Computed values

Formula; Symmetry; Case; Method; Remark; Result; experimental value
WZ indium(III) phosphide; -; -; HSE06+D3; -; magnetic moment per atom 0.0 μB/atom; -
NaBaP; P-62m; -; r2SCAN, of the electrons alone, at long wavelengths; -; "Δn 0.022; index of refraction (n) 2.704"; -
monoclinic stannous oxide (SnO); P21/c; -; DFT-HSE06; -; magnetic moment per atom 0.0 μB/atom; -
cubic Li2HgPb; Fm-3m; -; DFT-PBEsol; -; "Allen–Dynes logarithmic average frequency 6.6 meV; clean-limit London penetration depth 33 nm; coherence length ξ of the defect-free superconductor 336 nm; superconducting gap variation over the Fermi surface 31 %; λ × mean-squared phonon energy 154 meV²"; -
triclinic Cs2Na3(CN2)2(N3); P1; -; DFT-r2SCAN; -; "electronic contribution to the dielectric constant 2.67; minimum optical vibrational frequency 37 1/cm; highest Γ-point phonon frequency including LO–TO splitting 2160 1/cm; ν(Na) for oscillation in unison with its own images 196 1/cm"; -
cubic Li2ScIn; Fm-3m; -; isotropic Eliashberg theory in PBEsol; -; superconducting Tc within the isotropic approximation to Eliashberg theory 0.0 K; -
tetragonal Ta4MoC5; I4/m; -; DFT (LDA); -; "TDDFT absorption depth at 30.4 nm 5.7 nm; TDDFT absorption depth at 58.4 nm 5.8 nm; TD-DFT reflectivity R at λ = 30.4 nm 4.41 %; TD-DFT reflectivity R at λ = 58.4 nm 33.0 %"; -
trigonal Ge2TeI2; P-3m1; -; vdW-DF-cx; -; crystallographic density Dx 5.56 g/cm^3; -
HgZrO3; R-3c; -; DFT-r2SCAN; -; V/N 13 Å³/atom; -
rhombohedral Li3Ni2Si2; R-3m; -; DFT-r2SCAN; -; "electrical resistivity due to phonon scattering at 300 K in the direction of highest conductivity, calculated with r²SCAN 7.09 μΩ·cm; resistivity anisotropy ρ_max/ρ_min (r2SCAN) 2.18; r2SCAN electron-phonon resistivity at 77 K in the Ziman approximation 0.98 μΩ·cm; temperature coefficient of the phonon-limited resistivity at 300 K in r2SCAN 0.40 % per K; Drude mean free time of electrons at 300 K from the r2SCAN functional 17.3 fs; intraband plasma energy at the r2SCAN level 5.71 eV"; -
tetragonal RbBa4Bi3O; I4/mcm; -; r2SCAN+rVV10; -; formation energy -1.5 eV atom⁻¹; -
monoclinic YAl2SbSe6; Pm; -; DD-r2SCANH with spin-orbit coupling; -; calculated band gap 1.9 eV; -
MgIn2Si2O8; P21/c; -; DFT-r2SCAN; -; high-frequency dielectric constant ε∞ (r2SCAN) 3.07; -
orthorhombic TbAgTe2; P212121; temperature: 300; Boltzmann equation in PET-OMat, on a structure that the potential relaxed and DFT didn't; -; "relative weight of the Wigner coherence term in κ_lat at 300 K (BTE with an ML interatomic potential) 26 %; four-phonon scattering rate normalized to the total rate for heat-carrying phonons at 300 K (BTE with MLP force constants) 11 %; MFP below which phonons contribute 50% of κ_lat at 300 K (ML potential, BTE) 22.3 nm"; -
rhombohedral Ti5ON4; R-3m; -; linear response in PBEsol; -; electron-phonon interaction constant λ 1.10; -
Na2SrPb2Te4; R-3m; -; DFT-HSE06; -; calculated band gap 2.1 eV; -
CaMgPt2O6; C2/m; -; DFT-r2SCAN; -; formation energy -1.7 eV atom⁻¹; -
BaSbSe2I; P212121; -; r2SCAN+rVV10; -; "pressure coefficient of the mean refractive index 141.64 10⁻³ per GPa; maximum stress-optic constant C 188.6 per TPa; max. AOFM for longitudinal acoustic waves 1485.38 10⁻¹⁵ s³/kg; max. Brillouin FOM (n⁷p²/ρv) 7061.3 10⁻⁹ m² s/kg"; -
tetragonal CaTh2N2F4; I4/mmm; -; DFT-r2SCAN; -; calculated band gap 3.1 eV; -
tetragonal sodium perrhenate (NaReO4); I-42m; -; r2SCAN, of the electrons alone, at long wavelengths; -; "index of refraction (n) 1.673; Δn 0.043"; -
β-osmium tetraphosphide; -; -; DFT-r2SCAN; -; magnetic moment per atom 0.0 μB/atom; -
orthorhombic ordered Hf0.5Ti0.5O2; Cmm2; -; r2SCAN, of the electrons alone, at long wavelengths; -; "index of refraction (n) 2.277; Δn 0.098"; Hf0.5Ti0.5O2 (orthorhombic, Pbcn): refractive index = 2.2 (film, at 550 nm, annealed, XPS Hf:Ti 0.38:0.62)
rhombohedral Li2Mg2In; R-3m; wavelength: 300, thickness: 10; PBEsol, for the best-conducting or the mean polarisation; above a zero of ε1 at 0.87 eV that is too damped to count; lowest plasmon resonance energy (max-conductivity or avg. polarization) 10.59 eV; -
tetragonal Ba4Bi2O; I4mm; -; r2SCAN+rVV10; -; "conduction-band density of states effective mass 0.28 m₀; effective electron mass mn* in the direction of lowest mass 0.18 m₀; maximum directional electron effective mass 0.89 m₀; interband spacing to the next-higher band at the electron band edge 0.36 eV; DOS effective mass md* for holes 0.85 m₀; effective hole mass mh* along the direction of smallest mass 0.22 m₀"; -
brannerite-type MgV2O6; C2/m; -; r2SCAN+rVV10; without LO-TO splitting; highest-frequency Γ mode without LO–TO splitting 948 1/cm; highest zone-centre phonon = 925 cm⁻¹ (powder, Raman)
orthorhombic YAlGeO5; Pbam; -; DFT-r2SCAN; -; "crystallographic density Dx 5.27 g/cm^3; energy above the convex hull of competing phases -19 meV per atom; E_coh 6.24 eV atom⁻¹"; -
NaGeNbO5; P21/c; -; r2SCAN+rVV10; -; static dielectric constant 15; -
Be2BO3F; R32; temperature: 300; Boltzmann equation in PET-MAD, on a structure that the potential relaxed and DFT didn't; -; "relative weight of the Wigner coherence term in κ_lat at 300 K (BTE with an ML interatomic potential) 1 %; four-phonon scattering rate normalized to the total rate for heat-carrying phonons at 300 K (BTE with MLP force constants) 11 %; MFP below which phonons contribute 50% of κ_lat at 300 K (ML potential, BTE) 11.2 nm"; -
rhombohedral Li3BiBr6; R3; -; r2SCAN, of the electrons alone; -; "index of refraction (n) 1.990; Δn 0.012"; -
monoclinic tin(II) monofluorophosphate (SnPO3F); P21/c; -; r2SCAN+rVV10; -; magnetic moment per atom 0.0 μB/atom; -
trigonal YInTe3; P-3m1; -; optB86b-vdW; -; formation energy -0.8 eV atom⁻¹; -
rhombohedral CaCu4P2; R-3m; -; DFT-HSE06; -; calculated band gap 0.0 eV; -